We ran optB88-vdW on InGa3Se3S in P3m1 (under biaxial strain of +2% in the (0001) plane) and found that its theoretical Eg (direct) is 0.290 eV.
We ran GGA-PBEsol on CaAu5 in P6/mmm and found that its formation energy from the elements is -0.40 eV/atom.
When Li2SbNbO6 in P4/m is calculated with HSE06@PBE, the theoretical bandgap energy is 3.40 eV.
We ran PET-OMat-S (machine-learned potential) on Al2PAs in Pm and found that its Debye temperature from elastic constants is 444.8 K.
We ran MACE-MPA-0 (machine-learned potential) on Au3In5Sn3Sb in Amm2 and found that its average volume per atom is 27.1 Å³/atom.
When ScInO3 in R3c is calculated with HSEsol, the theoretical Eg (direct) is 4.338 eV.
When TiMoGe2 in P-6m2 is calculated with PBEsol+SOC, the density of states within about 0.2 eV of the Fermi energy is 0.601 states/eV per atom and the Fermi velocity averaged over the Fermi surface is 3.500 10⁵ m/s.
We ran GGA-PBE on Cu2HgSiSe4 in I-4 and found that its average volume per atom is 23.4 Å³/atom.
When Cs4LiAgV2O8 in Cm (uniaxially strained by +1.5% along [100]) is calculated with GGA-PBEsol, the average volume per atom is 19.4 Å³/atom.
When 1T-HfSe2 in P-3m1 (shear strain of +1.5% between the [11-20] and [0001] directions) is calculated with PET-MAD-S 1.6+D3(BJ) (machine-learned potential) (remark: without LO-TO splitting), the top zone-centre optical mode is 226 1/cm.
We ran GGA-PBEsol on HfZr3O8 in P4/mmm (under 5 GPa) and found that its average volume per atom is 10.6 Å³/atom.
When Ca3Zn6As3BiP2 in P31m (+0.8% uniaxial strain along [11-20]) is calculated with GGA-PBE, the unit-cell edge length a is 7.299 angstrom, the cell parameter along the c axis is 7.074 angstrom, the crystal density is 5.104 g/cm³, the avg. NN distance rNN is 2.604 angstrom, the min. Zn–1NN distance is 2.444 angstrom and the distance from zinc to the furthest atom in its first coordination sphere is 2.954 angstrom.
When PdCo4Si10 in I4/mmm is calculated with MACE-MPA-0 (machine-learned potential), the incompressibility is 176 GPa.
We ran GGA-PBEsol on Ga4Sn3Ge in I-42m and found that its average volume per atom is 21.5 Å³/atom.
When Fe4Co3Pt in P4/mmm (at the lattice parameters of Fe4Co3Ni) is calculated with AM05, the magnetic moment per atom is 2.04 μB/atom.
We ran PET-MAD-S 1.6 (machine-learned potential) on Al3As2P in P3m1 and found that its formation energy from the elements is -0.65 eV/atom.
We ran LDA on Cr4AlPbC2 in P-6m2 and found that its density of states within about 0.2 eV of the Fermi energy is 0.927 states/eV per atom, its spin polarization near EF is 6.37 % and its max. atomic spin moment ms is 0.990 μB.
When Sc2GeSiO7 in Cm (under biaxial strain of -0.8% in the (001) plane) is calculated with PET-OMat-S (machine-learned potential), the average volume per atom is 12.2 Å³/atom.
When NbPt3 (P21/m) is measured, the volume is 15.35 Å³/atom (diffraction). We ran MACE-MPA-0 (machine-learned potential) on NbPt3 in Pm-3m and found that its average volume per atom is 16.0 Å³/atom.
We ran GGA-PBE on ZnSiO3 in R32 (+2% biaxial strain in the (0001) plane) and found that its electron band mass is 0.29 m0.
When CaCdMo2O8 in I-4 is calculated with GGA-PBEsol, the electron band mass is 1.12 m0.
When AlInGa6Sb8 in F-43m is calculated with PET-OMat-S (machine-learned potential), the formation energy from the elements is -0.13 eV/atom.
We ran HSE06 on Ag2MgC2O6 in R-3 (at the lattice parameters of Na2MgC2O6) and found that its theoretical Eg (direct) is 3.590 eV.
When Pt2GeSi in Pmma is calculated with r²SCAN, the unit-cell edge length a is 4.950 angstrom, the lattice parameter b is 4.955 angstrom, the cell parameter along the c axis is 4.991 angstrom, the crystal density is 13.32 g/cm³, the avg. NN distance rNN is 2.465 angstrom and the min. Ge–1NN distance is 2.464 angstrom.
When TaMo2Cu2Al6 in Cm is calculated with GGA-PBE, the unit-cell edge length a is 9.411 angstrom, the lattice parameter b is 3.706 angstrom, the cell parameter along the c axis is 9.729 angstrom, the crystal density is 6.645 g/cm³, the avg. NN distance rNN is 2.624 angstrom and the β angle of the conventional unit cell is 102.9 °.
We ran rev-vdW-DF2 on TiMoTe4 in P-3m1 (under biaxial strain of -2% in the (0001) plane) and found that its average volume per atom is 25.6 Å³/atom.
In the lab, LaP (Fm-3m) shows a volume of 27.18 Å³/atom (diffraction). We ran GGA-PBEsol on B1 LaP and found that its average volume per atom is 26.7 Å³/atom.
When W3MoSi8 in C2/m (under biaxial strain of +1.5% in the (001) plane) is calculated with GGA-PBEsol, the average volume per atom is 13.7 Å³/atom.
When FeO4 in C2/c is calculated with r2SCAN+D3(BJ) (remark: doubtful), the directionally averaged hole effective mass (harmonic mean) is 2.821 m0.
When Mo2Se3Te in Pmn2_1 is calculated with PBE+D3(BJ), the average volume per atom is 20.9 Å³/atom.
In experiments on unstrained TlInS2 (monoclinic layered, C2/c), the smallest direct gap is 2.28 eV (300 K, optical measurements). When TlSe-type TlInS2 in I4/mcm (shear strain of +3% between the [001] and [100] directions) is calculated with GGA-PBEsol, the theoretical Eg (direct) is 0.649 eV.
When MgCd2Zn3O6 in C222 (+1.5% shear strain between [100] and [010]) is calculated with GGA-PBE, the strain energy is 0.501 meV per atom and the shear component of the stress tensor is 0.781 GPa.